Computed values

1. Bi2 Sb2 Se3 Te3 [R-3m], R-3m order with 20% unlike pairs: rev-vdW-DF2 ΔEf -0.25 eV per atom
2. Ag2 Mn1 Sb2 Te6 [C2/m]: r²SCAN+rVV10 ΔEf -0.17 eV per atom
3. tetradymite (Bi2Te2S) [R-3m]: GW (G₀W₀@r²SCAN) theoretical band gap 0.73 eV; vs observed: band gap 0.22 eV (polycrystal, from the Seebeck coefficient against temperature)
4. Cd2Zn3SeSTe3 [Cm]: r²SCAN cell volume per atom 27.9 A^3/atom
5. Rb2SCl4 [I4/mmm]: AM05 ΔEf -1.30 eV per atom
6. C10H8BI2N2 [P-1]: rVV10 density 2.398 g cm⁻³, ⟨dNN⟩ 1.266 Å, lattice constant a 7.561 Å, lattice parameter b 9.034 Å, lattice parameter c 9.853 Å, first-shell ⟨d⟩ at the I site 2.332 Å
7. C10H24P2O4 [C2/m], -2% uniaxial strain along [001]: rVV10 E(ε) − E(0) -0.139 meV atom⁻¹, σ_uniaxial (tensile > 0) 0.190 GPa
8. Ag4 Se8 Sn3 [R-3m], -0.8% biaxial strain in the (11-20) plane: MACE-MPA-0 (machine-learned potential) E(ε) − E(0) -3.584 meV atom⁻¹, mean in-plane stress (negative in compression) -0.458 GPa